{"compound": "Si2N2O (disilicon dinitride oxide)", "space_group": "Cmc21", "system": "+2% biaxial strain in the (100) plane", "method": "DFT-PBEsol", "ε(0)": 6.3, "measured": "unstrained Si2N2O (Cmc21): static permittivity 6.17 (dielectric measurement at 1 MHz)"}
{"compound": "h-boron nitride", "system": "+3.38% shear strain between [11-20] and [1-100]", "method": "rev-vdW-DF2", "mean nearest-neighbour distance [Å]": 1.437, "shortest N–X distance (X in the first shell) [Å]": 1.437, "maximum first-shell N–neighbour separation r_max [Å]": 1.462}
{"compound": "AlSe", "system": "sheet, -0.75% uniaxial strain along a shortest lattice vector", "method": "PBEsol+D3(BJ)", "theoretical lowest direct bandgap [eV]": 2.738}
{"compound": "CaHfO2", "space_group": "R3m", "method": "DFT-PBE", "average electron effective mass [m_0]": 0.78}